Computed values

According to PET-MAD-S 1.6 (machine-learned potential), indium gallium aluminum phosphide (InGa2AlP4) [Pmm2] has a mean lattice thermal conductivity at 300 K of 31.35 W/(m K) and a mean lattice thermal conductivity at 300 K with a single isotope of each element of 32.02 W/(m K).
At the r²SCAN level, magnesium zinc sulfide (MgZn2S3) [I-4m2] shows a mean lattice thermal conductivity at 300 K of 15.54 W/(m K), a lattice thermal conductivity across the c axis at 300 K of 17.18 W/(m K) and a mean lattice thermal conductivity at 300 K with a single isotope of each element of 16.17 W/(m K).
According to r²SCAN, scandium gallium aluminum nitride (ScGaAl2N4) [Cmmm] (at p = 12 GPa) has a mean lattice thermal conductivity at 300 K of 23.51 W/(m K) and a mean lattice thermal conductivity at 300 K with a single isotope of each element of 23.70 W/(m K).
According to PET-OMat-S (machine-learned potential), AsGa3Sb2 [P3m1] has a mean lattice thermal conductivity at 300 K of 14.94 W/(m K), a lattice thermal conductivity across the c axis at 300 K of 15.69 W/(m K), a lattice thermal conductivity along the c axis at 300 K of 13.43 W/(m K) and a mean lattice thermal conductivity at 300 K with a single isotope of each element of 15.18 W/(m K).
According to r²SCAN, MgCd2Hg2Te5 [Imm2] (remark: doubtful) has a mean lattice thermal conductivity at 300 K of 1.094 W/(m K).
At the GGA-PBEsol level, cadmium mercury zinc telluride (Cd2HgZn2Te5) [R3m] (remark: doubtful) shows a mean lattice thermal conductivity at 300 K of 2.334 W/(m K), a lattice thermal conductivity along the c axis at 300 K of 1.521 W/(m K) and a mean lattice thermal conductivity at 300 K with a single isotope of each element of 2.363 W/(m K).
Measurements on SrMoO4 (I41/a) find a thermal conductivity of 4.2 W/(m K) (in the basal plane, 300 K) and a thermal conductivity of 4.2 W/(m K) (tetragonal, single crystal, along c, 300 K). At the r²SCAN level, scheelite-type strontium molybdate [I4_1/a] shows a mean lattice thermal conductivity at 300 K of 3.620 W/(m K), a lattice thermal conductivity across the c axis at 300 K of 3.805 W/(m K), a lattice thermal conductivity along the c axis at 300 K of 3.252 W/(m K) and a mean lattice thermal conductivity at 300 K with a single isotope of each element of 3.669 W/(m K).
At the PET-MAD-S 1.6+D3(BJ) (machine-learned potential) level, Ba2SSe [P4/mmm] shows a mean lattice thermal conductivity at 300 K of 6.722 W/(m K), a lattice thermal conductivity across the c axis at 300 K of 6.772 W/(m K), a lattice thermal conductivity along the c axis at 300 K of 6.620 W/(m K) and a mean lattice thermal conductivity at 300 K with a single isotope of each element of 6.783 W/(m K).
In the lab, unstrained CoAs2 (P21/c) shows a thermal conductivity of 11.7 W/(m K) (polycrystal, 300 K, total thermal conductivity). At the PET-OMat-S (machine-learned potential) level, monoclinic cobalt diarsenide (-0.5% axial strain in the [010] direction) shows a mean lattice thermal conductivity at 300 K of 19.58 W/(m K) and a mean lattice thermal conductivity at 300 K with a single isotope of each element of 19.58 W/(m K).
Measurements on GaP (F-43m) find a thermal conductivity of 0.77 W/(cm K), or 77 W/(m K) (cubic, 300 K). According to PET-OMat-S+D3(BJ) (machine-learned potential), 3C-gallium phosphide has a mean lattice thermal conductivity at 300 K of 112.0 W/(m K) and a mean lattice thermal conductivity at 300 K with a single isotope of each element of 126.7 W/(m K).
At the r²SCAN level, magnesium zinc oxide (Mg3ZnO4) [Pm-3m] (at p = 5 GPa) shows a mean lattice thermal conductivity at 300 K of 33.75 W/(m K) and a mean lattice thermal conductivity at 300 K with a single isotope of each element of 35.59 W/(m K).
At the PET-OMat-S (machine-learned potential) level, lithium tantalum niobium oxide (Li2TaNbO6) [Amm2] (+1% (001) biaxial strain) shows a mean lattice thermal conductivity at 300 K of 3.889 W/(m K) and a mean lattice thermal conductivity at 300 K with a single isotope of each element of 3.915 W/(m K).
At the PET-OMat-S+D3(BJ) (machine-learned potential) level, As3Li12Sb [Pm-3m] (remark: doubtful) shows a mean lattice thermal conductivity at 300 K of 2.861 W/(m K) and a mean lattice thermal conductivity at 300 K with a single isotope of each element of 2.881 W/(m K).
At the PET-MAD-S 1.6 (machine-learned potential) level, magnesium zinc oxide (MgZnO2) [Pmmn] (+1% (100) biaxial strain) shows a mean lattice thermal conductivity at 300 K of 10.25 W/(m K) and a mean lattice thermal conductivity at 300 K with a single isotope of each element of 10.40 W/(m K).
At the PET-OMat-S+D3(BJ) (machine-learned potential) level, O4SiSn [Cmmm] (at p = 10 GPa) shows a mean lattice thermal conductivity at 300 K of 35.94 W/(m K) and a mean lattice thermal conductivity at 300 K with a single isotope of each element of 37.56 W/(m K).
At the PET-OMAD-S (machine-learned potential) level, CdMgSSe [Pmm2] (at p = 1.5 GPa) shows a mean lattice thermal conductivity at 300 K of 5.836 W/(m K) and a mean lattice thermal conductivity at 300 K with a single isotope of each element of 5.977 W/(m K).
At the PET-OMAD-S+D3(BJ) (machine-learned potential) level, cadmium mercury sulfide (CdHgS2) [P3m1] ((1+1) SL) shows a mean lattice thermal conductivity at 300 K of 1.550 W/(m K), a lattice thermal conductivity across the c axis at 300 K of 1.724 W/(m K), a lattice thermal conductivity along the c axis at 300 K of 1.203 W/(m K) and a mean lattice thermal conductivity at 300 K with a single isotope of each element of 1.567 W/(m K).
According to r²SCAN, antifluorite sodium selenide has a mean lattice thermal conductivity at 300 K of 5.611 W/(m K) and a mean lattice thermal conductivity at 300 K with a single isotope of each element of 5.685 W/(m K).
Experiment gives GaSe (P-6m2) a thermal conductivity of 2 W/(m K) (single crystal, along c, 300 K, read from curves of Guseinov & Rasulov 1966). Experiment gives GaSe (phase not stated) a thermal conductivity of 9 W/(m K) (in the basal plane). According to r²SCAN+D3(BJ), β-GaSe [P63/mmc] has a mean lattice thermal conductivity at 300 K of 18.38 W/(m K), a lattice thermal conductivity across the c axis at 300 K of 26.61 W/(m K), a lattice thermal conductivity along the c axis at 300 K of 1.919 W/(m K) and a mean lattice thermal conductivity at 300 K with a single isotope of each element of 19.40 W/(m K).
At the PET-OMAD-S (machine-learned potential) level, antifluorite lithium oxide (+2.4% axial strain in the [110] direction) shows a mean lattice thermal conductivity at 300 K of 16.23 W/(m K) and a mean lattice thermal conductivity at 300 K with a single isotope of each element of 16.62 W/(m K).
Measurements on Ta2O5 (phase not stated) find a thermal conductivity of 0.2 W/(m K) (thin film coating, photothermal displacement). At the r²SCAN level, tantalum pentoxide (Ta2O5) [Pmmn] (+1% axial strain in the [001] direction) shows a mean lattice thermal conductivity at 300 K of 13.08 W/(m K) and a mean lattice thermal conductivity at 300 K with a single isotope of each element of 13.08 W/(m K).
Experimentally, HfO2 (monoclinic, P21/c) has a thermal conductivity of 1.14 W/(m K). According to PET-OMAD-S+D3(BJ) (machine-learned potential), o-hafnium oxide [Pca2_1] has a mean lattice thermal conductivity at 300 K of 11.89 W/(m K) and a mean lattice thermal conductivity at 300 K with a single isotope of each element of 11.94 W/(m K).
According to r²SCAN, beryllium zinc selenide (BeZnSe2) [I-42d] has a mean lattice thermal conductivity at 300 K of 16.85 W/(m K), a lattice thermal conductivity across the c axis at 300 K of 16.84 W/(m K) and a mean lattice thermal conductivity at 300 K with a single isotope of each element of 18.09 W/(m K).
At the r²SCAN level, potassium magnesium phosphide (KMgP) [P4/nmm] shows a mean lattice thermal conductivity at 300 K of 4.812 W/(m K), a lattice thermal conductivity across the c axis at 300 K of 6.146 W/(m K), a lattice thermal conductivity along the c axis at 300 K of 2.145 W/(m K) and a mean lattice thermal conductivity at 300 K with a single isotope of each element of 4.895 W/(m K).